Simulation summary

crystal; space group; theory; remark; E_f [eV/atom]; lab value
RhPdBi; P4/nmm; PBEsol; -; -0.2; -
Hf3VFe8; R3m; PET-OMat-S (machine-learned potential); -; -0.2; -
CsCrO2; Fd-3m; r2SCAN+rVV10; -; -1.9; -
TiNi3; P21/m; OFR2; doubtful: it includes the strain energy of another functional's geometry; -0.4; TiNi3 (P63/mmc): formation enthalpy = -140.3 kJ/mol
Mg4Zn4S7Se; P3m1; r²SCAN; -; -1.3; -
Y3Sc3Ta2O14; C2; MACE-MPA-0 (machine-learned potential); -; -3.5; -
MgAg5P; P4/mmm; SevenNet-l3i5 (machine-learned potential); -; 0.0; -
tin(II) selenide; P63/mmc; LDA; -; -0.4; SnSe (Pnma): formation enthalpy = -91 kJ/mol (298 K, thermochemical tables)
TaNbO5; Immm; r²SCAN; -; -3.0; -
CdMgSeTe; Pmn21; LDA; doubtful: it includes the strain energy of another functional's geometry; -0.7; -
ScCsSe2O8; P-3m1; MACE-MPA-0 (machine-learned potential); -; -1.7; -
Ta2TiMo9; Immm; PBEsol; -; -0.1; -
Sn2SSe3; P-1; r2SCAN+D3(BJ); -; -0.5; -
CuAgTlAlS4; I-4; PET-OMat-S (machine-learned potential); -; -0.5; -
HfTi2Se6; C2/m; r2SCAN+D3(BJ); -; -1.4; -
In6MoO12; R-3; BLYP; doubtful: it includes the strain energy of another functional's geometry; -1.6; -
CsZn4Bi3; P4/mmm; HSE06; doubtful: it includes the strain energy of another functional's geometry; -0.1; -
UHf2O6; C2/m; r²SCAN; -; -3.8; -
WCoNi6; Fmmm; PBEsol; -; 0.0; -
ScAuGa; Imm2; PET-OMAD-S (machine-learned potential); -; -0.8; -
Cs2ThI6; Fm-3m; PBEsol; -; -1.6; -
In6AsSb5; Pmmm; LDA; doubtful: it includes the strain energy of another functional's geometry; 0.1; -
Mg2Ge3; C2/m; rSCAN; -; 0.1; -
BaSn; Cmcm; LDA; doubtful: it includes the strain energy of another functional's geometry; -0.8; -
carbon dioxide; Pbcn; SevenNet-l3i5+D3(BJ) (machine-learned potential); -; -1.3; -
CaPdCu; Imma; r²SCAN; doubtful: it includes the strain energy of another functional's geometry; -0.5; -
BaMn2NP; Cmcm; r²SCAN; "not the ground state; doubtful: it relaxed to a cell whose proportions differ from the given one's by over 8%"; -0.6; -
PbBF5; Pmn21; AM05; doubtful: it includes the strain energy of another functional's geometry; -2.6; -
MgSc2SiN4; I-42m; SevenNet-0 (machine-learned potential); -; -1.4; -
RbLiPb2S3; Cm; PBEsol; -; -0.8; -
LiTaS3; Pnma; PBEsol; -; -1.0; -
UB2C; R-3m; HSE06; doubtful; -0.6; -